Mn$_{2}$P$_{2}$S$_{3}$Se$_{3}$ in Cm, #8, (001)-plane biaxial strain: -1.5%, cell clamped out of plane; PBE0; highest spin moment of any atom 4.428 Bohr magnetons [expt.: unstrained MnPS1.5Se1.5 (alloy, layered rhombohedral, MnPSe3 type, R-3): ordered moment 4.37 μB (for Mn, 15 K, neutron magnetic PDF)]
Cl$_{4}$MgSr in R$\bar{3}$m, #166; GGA-PBE; ρ 2.774 g/cm^3; mean nearest-neighbor separation 2.709 Å; cell length a 4.958 Å; cell parameter along the c axis 21.40 Å; Cl-site bond distance averaged over the first neighbor shell 2.959 Å
FePtSi$_{4}$ in R$\bar{3}$m, #166, lattice fixed to that of FeNiSi$_{4}$; r²SCAN; density of states within about 0.2 eV of the Fermi energy 0.327 states/eV per atom
fluorite CdF2 in Fm-3m, at 12 GPa; rSCAN; calculated bandgap 3.91 eV [expt.: CdF2 (cubic fluorite, Fm-3m) at ambient pressure: band gap 8.0 eV]
Na4BN2Cl in P4/mmm, on the lattice of Cu4BN2Cl; GGA-PBEsol; calculated minimum direct band gap 0.411 eV
Bi$_{2}$FeO$_{6}$Ru in R3, #146, uniaxial [0001] strain of -1.6%; GGA-PBE; density of states within about 0.2 eV of the Fermi energy 0.712 states/eV per atom; highest spin moment of any atom 3.683 Bohr magnetons; uniaxial tensile stress (negative in compression) -0.808 GPa
ordered W$_{0.8}$Mo$_{0.2}$ in R$\bar{3}$m, #166, (0001) in-plane biaxial strain of -1%; GGA-PBE; density of states within about 0.2 eV of the Fermi energy 0.456 states/eV per atom
LN-type zinc metastannate, +2% axial strain along [11$\bar{2}$0] at fixed cross-section; rigid-ion Morse (force field); total energy per atom referenced to zero strain 4.122 meV atom⁻¹; uniaxial tensile stress (negative in compression) 5.904 GPa
N$_{2}$Sr$_{2}$Zn in I4/mmm, #139, (100) in-plane biaxial strain of -1%; PET-OMAD-S+D3(BJ) (machine-learned potential); total energy per atom referenced to zero strain 1.838 meV atom⁻¹; mean in-plane stress σ$_{∥}$ (positive = tensile) -1.734 GPa
MoSeTe in P$\bar{6}$m2, #187, (0001) in-plane biaxial strain of -1.5%; r2SCAN+D3(BJ); V/N 22.3 Å³/atom
ordered In$_{0.5}$Ga$_{0.5}$N in Cm, #8, (010) in-plane biaxial strain of +1.2%; GGA-PBEsol; cell length a 12.58 Å; b lattice parameter 3.310 Å; cell parameter along the c axis 8.038 Å; ρ 6.549 g/cm^3; mean nearest-neighbor separation 2.008 Å; d$_{min}$(N–first shell) 1.951 Å
Hg$_{6}$S$_{2}$SeTe$_{3}$ in Cm, #8; LDA; formation enthalpy -0.16 eV per atom
Nb$_{3}$O$_{8}$V in Cmmm, #65; optB88-vdW (remark: not the ground state); magnetization M 0.25 μB/atom
CdSnN$_{2}$ (cadmium tin nitride) in R3m, #160; r²SCAN; density of states within about 0.2 eV of the Fermi energy 0.124 states/eV per atom
Cu2GaAlO4 in P-3m1; GGA-PBE; electron effective mass m* 0.55 m_e
ordered Si$_{0.5}$Ge$_{0.25}$Sn$_{0.25}$ in Pmm2, #25, uniaxial [001] strain of +2%; PW91; total energy per atom referenced to zero strain 2.615 meV atom⁻¹; uniaxial tensile stress (negative in compression) 1.739 GPa
Sn3PtS6Se2 in Cm, at 2 GPa; GLLB-SC; calculated minimum direct band gap 1.396 eV
La$_{2}$MoSbSe$_{2}$ in P$\bar{4}$m2, #115; GGA-PBE; V/N 26.5 Å³/atom
ordered Ta$_{0.5}$Nb$_{0.5}$Ir in P4/mmm, #123, (001) in-plane biaxial strain of -0.8%; MACE-MPA-0 (machine-learned potential); softest optical mode frequency at q = 0 (negative if unstable) 77.33 cm^-1
ordered Sn$_{0.5}$Ge$_{0.5}$S$_{2}$ in P$\bar{3}$m1, #164; LDA; V/N 19.9 Å³/atom
N$_{8}$SnZr$_{5}$ in R$\bar{3}$m, #166; MACE-MPA-0 (machine-learned potential); G$_{Hill}$ 55.62 GPa; polycrystalline Young's modulus (Hill) 148.9 GPa; c$_{11}$ 258.1 GPa; c$_{12}$ 119.1 GPa; c$_{13}$ 102.2 GPa; c$_{33}$ 225.5 GPa
WSnS4 in Pmma; PBE+D3(BJ); density of states within about 0.4 eV of the Fermi energy 0.318 states/eV per atom
alpha-silver orthovanadate; r²SCAN (remark: doubtful); electron effective mass m* 1.68 m_e
Ga$_{2}$LaRh$_{3}$ in P6/mmm, #191; GGA-PBEsol (remark: doubtful: the k-mesh, or the interpolation on it, may be too coarse); density of states within about 0.2 eV of the Fermi energy 0.594 states/eV per atom
SbP4TaO10 in Pc; GGA-PBE; d$_{min}$(O–first shell) 1.581 Å; first-shell O bond distance (max.) 2.064 Å
HfN$_{6}$Ti$_{5}$ in P$\bar{6}$m2, #187; rSCAN; density of states within about 0.4 eV of the Fermi energy 0.340 states/eV per atom
CdMg$_{2}$Se$_{5}$Zn$_{2}$ in Imm2, #44; r²SCAN; electron effective mass m* 0.16 m_e
TiNbRu4Al2 in R-3m; r²SCAN; density of states within about 0.2 eV of the Fermi energy 0.534 states/eV per atom
InBN2 in P3m1; MACE-MPA-0 (machine-learned potential) (remark: without LO-TO splitting); highest optical phonon frequency at Γ 1050 cm^-1
Ta$_{2}$O$_{5}$ (tantalum(V) oxide) in I4/mmm, #139, at a pressure of 2.5 GPa; GGA-PBEsol; V/N 18.3 Å³/atom [expt.: Ta2O5 (Pmmm) at ambient pressure: volume 12.73 Å³/atom (diffraction)]
MnRu2Al in I4/mmm, -3% biaxial strain in the (001) plane; GGA-PBEsol; V/N 12.5 Å³/atom
AgAl$_{6}$Cu in P4/mmm, #123, (001) in-plane biaxial strain of +1.6%; WC; density of states within about 0.2 eV of the Fermi energy 0.376 states/eV per atom